Computed values

At the r²SCAN+rVV10 level, GdRu2Ge2 (I4/mmm) (+1% biaxial strain in the (001) plane, other dimensions held) shows a net magnetization of 1.44 Bohr magnetons per atom. When unstrained GdRu2Ge2 (I4/mmm) is measured, the saturation moment per atom is 1.4 μB (in a saturating field, 2 K, vibrating-sample magnetometry).

According to LDA, Li2BiNbO6 (R3, #146) (+1.5% [0001] uniaxial strain, lateral dimensions fixed) has an effective mass of electrons of 0.76 m_0.

At the PBE+U level, LiHgCrF6 (P-31c) shows a max. atomic spin moment ms of 2.910 μB.

At the PBEsol level, ordered ZnS0.8Se0.2 (R3m, #160) shows a ΔHf of -0.78 eV/atom.

At the PBEsol level, RuCoCu4Al6 (P2/m) (at 4.5 GPa) shows a maximum distance from Al to its first-shell neighbors of 3.109 Å and a volume strain εV of -3.106 %.

At the rev-vdW-DF2 level, LiAlTe2 (R3m, #160) shows a lowest Γ-point phonon frequency excluding acoustic modes (imaginary reported as negative) of 39.55 1/cm.

At the PBE level, Ru2Cu3 (I4/mmm, #139) (at the lattice parameters of Ru2Al3) shows an electronic density of states near the Fermi level (within about 0.2 eV) of 1.312 states/eV per atom, a direction-averaged ωp of 4.442 eV, an in-plane Drude plasma frequency of 4.917 eV, a Drude ħω_p (c-axis component) of 3.294 eV, a ρ0λ averaged over transport directions of 8.367 10⁻¹⁶ Ω m² and a ρ0λ within the basal plane of 6.939 10⁻¹⁶ Ω m².

According to rev-vdW-DF2, ordered Ta0.5Nb0.5Te2 (P-6m2, #187) ((0001) biaxial strain, ε = -2%) has an out-of-plane strain ε⊥ for the (0001) orientation of 0.902 %.

According to r2SCAN, LuNbO4 (P-4m2) has a volume of 11.2 Å3/atom.

According to PBEsol, rock salt InTe has a volume of 29.0 Å3/atom. When it is measured, the volume is 29.22 Å³/atom (diffraction).

According to PBEsol, Si2N2O (Cmc21, #36) ((010) biaxial strain, ε = +3.6%) has a lowest Γ-point phonon frequency excluding acoustic modes (imaginary reported as negative) of 177.9 1/cm, a direction-averaged optical dielectric constant of 3.422 and a long-wavelength refractive index n∞ averaged over polarisation directions of 1.850. Experiment gives unstrained Si2N2O (Cmc21) a refractive index of 1.74 (at 589 nm, least principal value).

At the optB88-vdW level, ordered Hf0.5Zr0.5O2 (I41/a, #88) (+0.5% strain applied along the [001] axis) shows a computed band gap of 4.24 eV.

At the LDA level, CaSnO3 (R3m, #160) shows a volume of 12.9 Å3/atom. When CaSnO3 (Pm-3m) is measured, the volume is 10.97 Å³/atom (diffraction).

According to r²SCAN+rVV10, GaBP2 (P-6m2, #187) has an effective mass of electrons of 0.35 m_0.

According to PBEsol, Ti2TaVSi4 (Pmmm, #47) (+2.4% [100] uniaxial strain, lateral dimensions fixed) has a computed band gap of 0.00 eV.

At the PBE+D3(BJ) level, GaSbCl (P-3m1, #164) shows a ΔHf of -0.19 eV/atom.